Computed values

Experiment gives AlSb (F-43m) a Poisson's ratio of 0.268 (isotropic average of measured elastic constants), a microindentation hardness of 400 kgf/mm² (zinc blende, 20 g load, PMT-3 microhardness tester), a longitudinal speed of sound of 4.91 km/s, a transverse speed of sound of 2.84 km/s and a Debye temperature of 292 K (referred to 0 K). At the rSCAN level, AlSb shows a Poisson's ratio (Hill average) of 0.254, a Vickers hardness (empirical estimate) of 4.966 GPa, a longitudinal speed of sound in a polycrystal of 4.866 km/s, a transverse speed of sound in a polycrystal of 2.796 km/s and an elastic Debye temperature of 299.7 K.
At the PET-MAD-S 1.6 (machine-learned potential) level, ZrNb4C2N3 (R3m) shows a lowest optical phonon at the zone centre (negative if imaginary) of 88.28 cm⁻¹.
According to DFT (LDA), Sc2InAlN4 (Cmmm, No. 65) (remark: doubtful) has an electron effective mass of 0.26 electron masses.
At the MACE-MPA-0 (machine-learned potential) level, Y2CrMnO6 (P-6m2, No. 187) (under biaxial strain of -1.2% in the (10-10) plane) shows an energy relative to the unstrained cell of 2.631 meV/atom and a mean in-plane stress, positive in tension of -2.758 GPa.
At the DFT (r2SCAN) level, BaSrTi2O6 (Pmm2, No. 25) (remark: doubtful: it includes the strain energy of another functional's geometry) shows a formation energy of -3.45 eV per atom.
According to DFT (LDA), BAl3N2P2 (Pm, No. 6) has a hole mass (harmonic mean over directions) of 0.413 m_e.
According to revPBE, HfB (Fm-3m) (on the lattice of HfC) (remark: without LO-TO splitting) has a highest zone-center phonon of 533 cm⁻¹.
In the lab, ZnSiAs2 (I-42d) shows a smallest direct gap of 2.13 eV (300 K, A transition, electroreflectance). According to HSE06@PBE, chalcopyrite ZnSiAs2 has a calculated smallest direct gap of 1.760 eV.
At the DFT-PBE level, TiRuPtSi2 (I-4m2, No. 119) shows a density of states within about 0.2 eV of the Fermi level of 0.543 states/eV per atom, a Drude plasma energy (mean over directions) of 4.251 eV, a Drude plasma energy (in the basal plane) of 3.733 eV, a Drude plasma energy (along c) of 5.134 eV, a resistivity times mean free path, ρλ (mean over directions) of 12.62 10⁻¹⁶ Ω m² and a resistivity times mean free path, ρλ (in the basal plane) of 15.60 10⁻¹⁶ Ω m².
According to DFT-PBEsol, BaPbLaPO6 (F-43m, No. 216) (ε_biax = +3% in the (001) plane, all other strains zero) has a mean in-plane stress, positive in tension of 9.259 GPa.
At the DFT-PBEsol level, Ag (Im-3m) shows a density of states within about 0.2 eV of the Fermi level of 0.280 states/eV per atom and a mean Fermi velocity of 13.74 10⁵ m/s.
According to DFT (LDA), Mo2SSeTe2 (Cm, No. 8) (remark: doubtful: it includes the strain energy of another functional's geometry) has a formation energy of -0.52 eV per atom.